compound; space group; system; method; result; experiment
Ag2SbSe3(021) surface; C2/m; -; r²SCAN+rVV10; work function Φ 5.32 eV; -
NaKSe; Pnma; -; vdW-DF-cx; "ρ 2.78 g cm⁻³; E_compound − E_competing phases -41 meV atom⁻¹"; -
CuTi2Sb3; P-4m2; -; r²SCAN+rVV10; "width of the hyperbolic energy window 0.00 eV; CIE 1976 a,b chroma 4; perceptual lightness L* 75; a* value 0.00; b* value -4; plasma energy (minimum over polarisation directions) 1.77 eV"; -
Os2YSiC; Cmcm; -; r2SCAN; "modulus of rigidity 93 GPa; E-modulus 245 GPa"; -
HgGeN2; Pna21; -; r2SCAN; "ρ 9.25 g cm⁻³; E_compound − E_competing phases 382 meV atom⁻¹; energy of cohesion 3.20 eV atom⁻¹"; -
BeHo6S5; C2/m; -; r2SCAN; enthalpy of formation -1.91 eV atom⁻¹; -
ZrCuSiAs-type ZnLaAsO; P4/nmm; -; r2SCAN; calculated direct gap E_g^dir 0.88 eV; band gap = 1.5 eV (tetragonal ZrCuSiAs-type, quoted from earlier work)
PdBiSe; P2_13; -; r²SCAN+rVV10; "current spin polarization P (majority minus minority) 0.00 %; r.m.s. velocity on the Fermi surface 4.05 10⁵ m/s; minimum plasma energy ħω_p over all directions 2.90 eV; product of bulk resistivity and electron mean free path 27.0 10⁻¹⁶ Ω m²; resistivity–mean free path product along the most favorable axis 27.0 10⁻¹⁶ Ω m²; (ρλ)_max (worst axis) 27.0 10⁻¹⁶ Ω m²"; -
Zn7CaO8; P3m1; -; r2SCAN; "r2SCAN phonon thermal conductivity in the a direction at 300 K from Boltzmann transport theory 12.64 W m-1 K-1; lattice thermal conductivity along the b axis at 300 K (BTE, r2SCAN) 12.64 W m-1 K-1; c-axis κ_lat at 300 K from first-principles Boltzmann transport (r²SCAN) 13.66 W m-1 K-1; phonon mean free path at 50% cumulative lattice thermal conductivity at 300 K (BTE, r2SCAN) 41.5 nm; direction-averaged phonon thermal conductivity of the isotopically pure crystal at 300 K from the Boltzmann transport equation with r2SCAN 13.64 W m-1 K-1; Γ_4ph/Γ_total of heat-carrying phonons (r2SCAN, 300 K) 8.8 %"; -
InYSe2; R-3m; -; r2SCAN; calculated Kane energy parameter of the lowest vertical band-to-band transition 0.98 eV; -
InGeTe; R-3m; -; r²SCAN+rVV10; mean atomic volume 31.1 Å^3/atom; -
GaCdAsS; Pca2_1; element: S; BSE on r²SCAN; "BSE depth of the lowest-energy S K-edge XAS peak below the CBM -1.4 eV; S K-edge XLD 0.07 Mb"; -
Nb2BaNaO6; P4/mmm; -; linear response in r²SCAN; EPC constant λ 0.22; -
SnHgBa; P6_3/mmc; -; r²SCAN+rVV10; incompressibility 39 GPa; -
TaV4H4; I4/m; -; r²SCAN+rVV10; net magnetization 0.00 μB/atom; -
Sb2SeS2(0001) surface; R-3m; -; r²SCAN+rVV10; γ_surf 0.15 J/m2; -
Al6C3N2; R-3m; temperature: 300; r2SCAN; c-axis κ_lat at 300 K from first-principles Boltzmann transport (r²SCAN) 22.23 W m-1 K-1; -
Ga2InTe3; C2/m; -; r²SCAN+rVV10; "modulus of rigidity 13 GPa; E-modulus 33 GPa"; -
Sb2Te3; Pnma; -; perturbation theory (r²SCAN); high-frequency dielectric constant used as input to AMSET 24.7; -
Hf2Pd3Hg; P4mm; -; r2SCAN; mean atomic volume 17.6 Å^3/atom; -
MoMg3O6; R-3; -; r2SCAN; enthalpy of formation -2.62 eV atom⁻¹; -
NiBiO3(11-3) surface; P2_1/c; -; r2SCAN; γ_surf 1.00 J/m2; -
CdCuAgSiTe4; I-4; -; r²SCAN+rVV10; "modulus of rigidity 18 GPa; E-modulus 49 GPa"; -
Zn2Hg2Te3Se; C2; -; HSE06; calculated direct gap E_g^dir 0.94 eV; -
InVNbC; P-3m1; -; PBEsol; enthalpy of formation -0.45 eV atom⁻¹; -
ZnCd2Te3; Cc; -; r2SCAN; mean atomic volume 32.9 Å^3/atom; -
NbTa3B(041) surface; Cmcm; -; r²SCAN+rVV10; γ_surf 3.29 J/m2; -
defect chalcopyrite In2ZnSe4(100) surface; -; -; r2SCAN; γ_surf 0.48 J/m2; -
LiGdMo2O8; P2/c; -; r²SCAN+U with the gap of HSE06, with independent particles; "extinction coefficient k of the film at 248 nm 0.56; film refractive index at 248 nm 3.19"; -
Ga3Co4Ge; R3; temperature: 300; Boltzmann equation in r²SCAN; "average frequency-normalised phonon linewidth at 300 K (Boltzmann transport, r2SCAN) 1.78 %; off-diagonal share of the lattice thermal conductivity at 300 K from r2SCAN Boltzmann transport 8.57 %"; -
HgMg2Se3; Cc; -; r²SCAN+rVV10; incompressibility 51 GPa; -
YLiS2; R-3m; -; DD-r²SCANH with spin-orbit coupling; offset of the lowest direct gap above the band gap computed with DD-r²SCANH 1.12 eV; -